DFT results

At the DFT-PBEsol level, GeSi2C2Sn [P3m1, No. 156] (+1.6% [11-20] uniaxial strain) shows a density of electronic states g(E) within roughly 0.4 eV on either side of the Fermi level of 0.131 states/eV per atom, an E(ε) − E(0) of 1.740 meV per atom and a σ_uniaxial (tensile > 0) of 2.462 GPa.
At the BLYP level, Sn2GeSeTe2 [P-3m1, No. 164] (-0.8% (0001) biaxial strain) shows a theoretical minimum vertical band gap of 0.359 eV.
At the rev-vdW-DF2 level, Pb2Si4C5Ge [P3m1, No. 156] shows a mass per unit volume of 6.284 g cm⁻³, a ⟨d_NN⟩ of 2.019 Å, a lattice parameter a of 3.197 Å, a length of lattice vector c of 19.68 Å and an average Pb-site bond length (first coordination sphere) of 2.253 Å.
At the DFT-PBEsol level, Bi2Mg2Sr [P-3m1, No. 164] shows a Hill shear modulus of 23.55 GPa, a Hill-averaged Young's modulus of 58.12 GPa, a C11 of 69.92 GPa, a C12 of 23.24 GPa and a C13 of 20.44 GPa.
According to AM05, Mn3W2Si [P63/mmc, No. 194] (AFM, alternating (0001) planes) has a volume per atom of 12.2 Å³ per atom.
According to PET-MAD-S 1.6 (machine-learned potential), Li8SiGeO8 [Amm2] (+1% uniaxial strain along [010], other dimensions held) has an E(ε) − E(0) of 0.494 meV per atom and a σ_uniaxial (tensile > 0) of 1.700 GPa.
At the HSE06+D3(BJ) level, germanium disulphide (GeS2) [Ibam, No. 72] (+2.4% (001) biaxial strain) shows a theoretical minimum vertical band gap of 3.288 eV.
At the SCAN level, ordered Sc0.6In0.4N [R-3m, No. 166] shows a hole effective mass m_h* harmonically averaged over directions of 0.417 m_0.
According to DFT-PBEsol, Ga2InN2As [P3m1, No. 156] (under 6 GPa) has a density of electronic states g(E) within roughly 0.2 eV on either side of the Fermi level of 0.162 states/eV per atom.
At the DFT-PBE level, a sheet of NbOBrI shows an E_vac − E_VBM of 5.30 eV.
At the PET-OMat-S (machine-learned potential) level, Zn3HgSe2Te2 [Pmm2, No. 25] (-0.5% (001) biaxial strain) shows a volume per atom of 28.1 Å³ per atom.
According to DFT-PBE, ZrSr2O4 [Pbam, No. 55] has a hole effective mass m_h* harmonically averaged over directions of 1.408 m_0.
According to PET-MAD-S 1.6 (machine-learned potential), copper (Cu) has a B_0 of 132 GPa. As measured, it has a bulk modulus of 139 GPa (single crystal, from elastic constants).
According to PBEsol+U, nickel tungsten oxide (NiWO4) [P2/c, No. 13] (-0.75% [001] uniaxial strain) has a magnetic moment per atom of 0.33 μ_B/atom.
At the SevenNet-l3i5 (machine-learned potential) level, NiPtCoFe3 [P4mm, No. 99] shows an enthalpy of formation of -0.14 eV per atom.
At the PBE+D3(BJ) level, BiSbSe2Te [R3m, No. 160] shows a B_0 of 40 GPa. Experiment gives BiSbSe2Te (alloy, R-3m) a bulk modulus of 46.5 GPa (high-pressure X-ray diffraction).
According to DFT-PBE, CdLiF3 [Pm-3m, No. 221] has a lowest optical phonon frequency at Γ (imaginary shown as negative) of -225.6 1/cm and an average ε_∞ of 2.214.
According to DFT-PBE, PbYPTe [P4/mmm, No. 123] has an enthalpy of formation of -0.75 eV per atom.
At the DFT-PBEsol level, fluorite hafnium(II) hydride [Fm-3m, No. 225] (remark: doubtful: the cell is unstable against strain in DFT) shows a C11 of 97.43 GPa, a C12 of 189.6 GPa and a C44 of -46.63 GPa.
At the PBE+SOC level, a sheet of InS (+1.5% uniaxial strain in its plane, at right angles to a shortest lattice vector, other dimensions held) shows an E_vac − E_VBM of 6.19 eV.
According to PET-OMAD-S (machine-learned potential), Y10Ge3Si3 [P-62m] (-2.25% uniaxial strain along [0001]) has an E(ε) − E(0) of 3.684 meV per atom and a σ_uniaxial (tensile > 0) of -2.189 GPa.
According to LAK, NiNd2O4 [I4/mmm, No. 139] (-1% (110) biaxial strain) has a largest local magnetic moment (spin contribution) of 2.662 Bohr magnetons. Measurements on NiNd2O4 (P42/ncm) find an ordered moment of 3.2 μB (for Nd, at 1.5 K, by neutron diffraction, on a polycrystal).
According to DFT-PBE, half-Heusler RuTiSb has a density of electronic states g(E) within roughly 0.2 eV on either side of the Fermi level of 1.446 states/eV per atom and a mean Fermi velocity ⟨v_F⟩ of 2.318 10⁵ m/s.
According to DFT-PBEsol, vacancy-ordered double perovskite K2PtBr6 [Fm-3m] (+3% biaxial strain in the (001) plane) has an E(ε) − E(0) of 3.483 meV per atom and an average in-plane normal stress (+ tensile, − compressive) of 0.555 GPa.